1. ScZrP2 (P4/mmm, no. 123): DFT (PBEsol) V/N 18.0 Å³ per atom
2. RbAlBiH (P3m1, no. 156): DFT (LDA) V/N 26.1 Å³ per atom
3. TaSn3S8 (P-3m1, no. 164): r²SCAN+D3(BJ) V/N 22.0 Å³ per atom
4. TlPtBiO6 (P312, no. 149): DFT (r2SCAN) V/N 13.2 Å³ per atom
5. TaNbCo2Al4 (P-4m2): DFT (r2SCAN) V/N 14.5 Å³ per atom
6. CdGeTeO6 (P-31m, no. 162): r²SCAN+D3(BJ) V/N 12.4 Å³ per atom
7. InGa4P2As3 (Imm2, no. 44), -1.5% isotropic strain within the (001) plane: GFN1-xTB (tight binding) V/N 23.3 Å³ per atom
8. TiAu2 (I4/mmm, no. 139): DFT (PBEsol) V/N 16.4 Å³ per atom; vs expt.: volume 16.74 Å³/atom (diffraction)
9. TlLi2BiCl6 (R-3, no. 148), at 2 GPa: hybrid DFT (HSE06) V/N 26.9 Å³ per atom
10. TaTiCo3Cu (R3m, no. 160), under uniaxial strain of +1.6% in the [0001] direction: MACE-MPA-0 (machine-learned potential) V/N 12.9 Å³ per atom
11. BeCdZn2TeSe3 (Pm): DFT (PBEsol) V/N 23.6 Å³ per atom
12. Ti3Ni3Si2Ge (P-6, no. 174): MACE-MPA-0 (machine-learned potential) V/N 13.5 Å³ per atom
13. Al3BN4 (R3m, no. 160): CHGNet 0.3.0 (machine-learned potential) V/N 9.4 Å³ per atom
14. Al3N2As (Cmc21, no. 36), +2.25% isotropic strain within the (001) plane: TM V/N 13.7 Å³ per atom
15. In5AlP5As (P3m1, no. 156): DFT (r2SCAN) V/N 25.2 Å³ per atom
16. Pb2GeF8 (C2/m): PET-MAD-S 1.6 (machine-learned potential) V/N 15.6 Å³ per atom
17. In7GaTe3Se5 (P3m1, no. 156), +3% isotropic strain within the (0001) plane: rev-vdW-DF2 V/N 32.9 Å³ per atom
18. TaRuFeIn (F-43m): hybrid DFT (HSE06) V/N 15.0 Å³ per atom
19. ordered Ga0.625Al0.375As (Cm, no. 8), at 4 GPa: DFT (LDA) V/N 21.2 Å³ per atom
20. Ba4Ta2O9 (P63/m, no. 176): DFT (r2SCAN) V/N 17.7 Å³ per atom; vs expt.: volume 17.83 Å³/atom (diffraction)
21. calcium thiogallate (I4/m, no. 87): PET-MAD-S 1.6 (machine-learned potential) V/N 23.8 Å³ per atom; vs expt.: CaGa2S4 (P21/c): volume 22.55 Å³/atom (270 K, diffraction)
22. SrCaFeN2 (C2/m, no. 12), under uniaxial strain of -2.25% in the [100] direction: PET-OMat-S (machine-learned potential) V/N 17.3 Å³ per atom
23. ThCr2Si2-type BaRu2As2 (I4/mmm): DFT (PBEsol) V/N 20.7 Å³ per atom
24. Zr4MoN4 (I4/m, no. 87): DFT (r2SCAN) V/N 12.8 Å³ per atom